Compound  Space group  System  Functional  Result  experiment
hexagonal SrPt$_{2}$Zn$_{3}$  P6/mmm  -  BEEF-vdW  density of states within about 0.4 eV of the Fermi level 0.378 states/eV per atom  -
cubic Ru$_{4}$Cu$_{3}$O$_{12}$  Im$\bar{3}$  N-for-O substitution (NO), site fraction 1/24  HSE06  density of states within about 0.4 eV of the Fermi level 0.240 states/eV per atom  -
monoclinic Hf$_{2}$Ta$_{3}$Nb$_{3}$C$_{8}$  C2/m  -  optB86b-vdW  density of states within about 0.4 eV of the Fermi level 0.326 states/eV per atom  -
monoclinic Ti$_{3}$VGeSi$_{7}$  P2  -  PBEsol  density of states within about 0.4 eV of the Fermi level 0.337 states/eV per atom  -
Ca3Pd2In3Ge  P31m  neutral In vacancy, 27-atom cell  PBEsol  density of states within about 0.4 eV of the Fermi level 0.445 states/eV per atom  -
tetragonal perovskite SrRuO$_{3}$  I4/mcm  -  LDA  density of states within about 0.4 eV of the Fermi level 0.669 states/eV per atom; spin polarisation near the Fermi level -9.23 %; largest spin moment on one atom 0.736 μB  SrRuO3 (Pnma): ordered moment 1.4 μB (for Ru, at a low temperature, by neutron diffraction, on a powder)
L12 Ni$_{3}$Ge  -  Ga-for-Ge substitution (GaGe), Ga doping level: 12.5%  r²SCAN  density of states within about 0.4 eV of the Fermi level 0.721 states/eV per atom  -
monoclinic BaRh$_{2}$Si$_{2}$  P2$_{1}$/c  -  HSE06  density of states within about 0.4 eV of the Fermi level 0.245 states/eV per atom  -
A15 V3Au  Pm-3n  Lu substituting for Au, 12.5% Lu  HSE06  density of states within about 0.4 eV of the Fermi level 0.755 states/eV per atom  -
Mn7FeAl8  Fd-3m  far pair  SOGGA11  density of states within about 0.4 eV of the Fermi level 0.980 states/eV per atom; spin polarisation near the Fermi level -65.24 %; net spin moment of the cell 25.96 μB; largest spin moment on one atom 2.142 μB  -
rhombohedral Ga$_{4}$N$_{3}$P  R3m  neutral missing P atom (VP), 32 atoms/cell  OFR2  density of states within about 0.4 eV of the Fermi level 0.130 states/eV per atom  -
orthorhombic SrCa$_{2}$ZnN  Pmmm  K-for-Sr substitution (KSr), site fraction 1/6  r²SCAN  density of states within about 0.4 eV of the Fermi level 0.646 states/eV per atom  -